First-principles data

1. MgFe3O4 (space group Pm-3m), spins up-up-down: DFT (r2SCAN) net moment 0.5 μB/atom
2. Mg2NiGaO6 (space group R3), -1% isotropic strain within the (0001) plane: vdW-DF2 net moment 0.1 μB/atom
3. Fe2O3 (space group Ia-3): LAK net moment 2.0 μB/atom; vs measured: Fe2O3 (γ, Fd-3m): saturation moment per atom = 0.49 μB (approximate)
4. TaFe (space group Pm-3m), spins up-up-down-down: DFT-PBEsol net moment 0.0 μB/atom
5. Sr2HfNiO6 (space group P4/mmm), -2.25% biaxial strain in the (110) plane, other dimensions held: DFT (r2SCAN) net moment 0.0 μB/atom
6. antifluorite K2ReCl6, +3% [001] uniaxial strain: MS2 (remark: not the ground state) net moment 0.3 μB/atom
7. BaErP2O8 (space group P-3m1): hybrid DFT (HSE06) net moment 0.3 μB/atom
8. pyrochlore Gd2Sn2O7: DFT (r2SCAN) net moment 1.3 μB/atom
9. C12H12Cl4CuN2 (space group P-1): optB88-vdW net moment 0.0 μB/atom
10. Pd14Ni6Sb7 (space group R-3): DFT-PBE net moment 0.0 μB/atom
11. ordered BaCuCrTe0.5S2.5 (space group Pm): DFT-PBEsol net moment 0.5 μB/atom
12. V4FeZn (space group P4/mmm): r²SCAN-L net moment 0.0 μB/atom
13. FeSnAl (space group I4mm): DFT-PBEsol net moment 0.3 μB/atom
14. AgMnPO5 (space group P-1): DFT (r2SCAN) net moment 0.0 μB/atom
15. NbFe2 (space group Fd-3m): r²SCAN+rVV10 net moment 1.3 μB/atom
16. EuSn2Si2 (space group P42mc): PBE+U net moment 0.0 μB/atom
17. Ta4NbFe (space group C2/m): rMS-RPBEl net moment 0.1 μB/atom
18. KU2Se6 (space group Immm): MS-B86bl (remark: doubtful: the k-mesh, or the interpolation on it, may be too coarse) net moment 0.4 μB/atom
19. SrCoSb (space group P63/mmc), on the lattice of SrPdSb: hybrid DFT (HSE06) net moment 0.7 μB/atom
20. RuVCoGa (space group F-43m): r²SCAN-L net moment 0.3 μB/atom; vs measured: RuVCoGa (alloy, Pm-3m): saturation moment per atom = 0.21 μB (5 K, VSM magnetisation isotherm up to 40 kOe)
21. Fe7Sn7F34 (space group C2/m): PBEsol+SOC (remark: not the ground state) net moment 0.7 μB/atom
22. RbCuCoTe2 (space group I-4m2): TPSS net moment 0.5 μB/atom
23. Co2Cu7 (space group P-31m), at the lattice parameters of Co2Pt7: DFT-PBEsol net moment 0.4 μB/atom
24. VMo2TaSe8 (space group P3m1), +1.5% [11-20] uniaxial strain: HSEsol net moment 0.1 μB/atom